Simulation summary

With r²SCAN+rVV10, we obtain for LiInTeSe in I212121 an elastic shear modulus of 13 GPa and a modulus of elasticity of 35 GPa.

Calculations on the (11-20) surface of Hf5Sn2 in R-3m with r2SCAN (remark: on (11−20), next to Hf) yield a CH4 dissociation barrier starting from the gas-phase molecule at the r2SCAN level of 0.405 eV, a r2SCAN E_act for CH4_ads dissociation of 0.57 eV, a transition-state (TS) energy for CH4 splitting at the r2SCAN level of 0.41 eV and a r2SCAN dissociative adsorption energy of CH4 (adjacent fragments) of -1.71 eV.

Calculations on HfTi2C3 in Immm, #71 with r2SCAN yield a heat of formation of -0.97 eV atom⁻¹.

Calculations on GaAlO3 in Pna2_1, #33 with r2SCAN yield a mass density of 5.00 g/cm³, an energy above the lowest-energy combination of other phases of 27 meV/atom and an E_coh per atom of 5.66 eV atom⁻¹.

With r2SCAN, we obtain for interstitial C in Ni2Si3 in P63/mmc a C binding energy (one added atom) of -2.81 eV, a relaxation volume of one C interstitial of 4.6 Å3 and a change in total magnetization of the cell upon insertion of one C atom of 0.00 μ_B.

Calculations on sodalite-type Sr4Al6O12Se with an estimate of Ce³⁺'s light (r²SCAN+U ΔSCF and a learned potential's force constants, scaled to measurement) yield an estimated Ce³⁺ 5d–4f photoluminescence (PL) energy of 3.66 eV.

With HSE06, we obtain for InGeO3 in P-31m a computed lowest direct bandgap of 3.01 eV and a computed fundamental gap including spin–orbit effects of 2.72 eV.

As measured, SrGe2 (P-3m1) has a volume of 25.11 Å³/atom (diffraction). With r2SCAN, we obtain for SrGe2 in P-3m1 an atomic volume of 25.4 Å3/atom.

With r2SCAN, we obtain for the (302) surface of CaCo2O4 in Pnma (no spin) a surface energy per unit area of 2.07 J/m2.

With PBEsol, we obtain for the (311) surface of CdRh2O4 in Fd-3m a surface energy per unit area of 1.54 J/m2.

Calculations on Ag5Ga (100) in C2/m, #12 with r²SCAN+rVV10 yield a surface energy per unit area of 1.13 J/m2.

With r²SCAN+rVV10, we obtain for zinc-blende CdS in F-43m an elongation of the Wulff shape of 1, an equilibrium crystal shape (ECS) flatness of 1, a Wulff area ratio A_{hkl}/A_total for the dominant form of 97 %, a Wulff-shape surface energy Σγ_hkl A_hkl/ΣA_hkl of 0.587 J/m2, an energy of formation of a 5 nm nanocrystal of -0.663 eV atom⁻¹ and a sphericity of the Wulff shape of 0.91.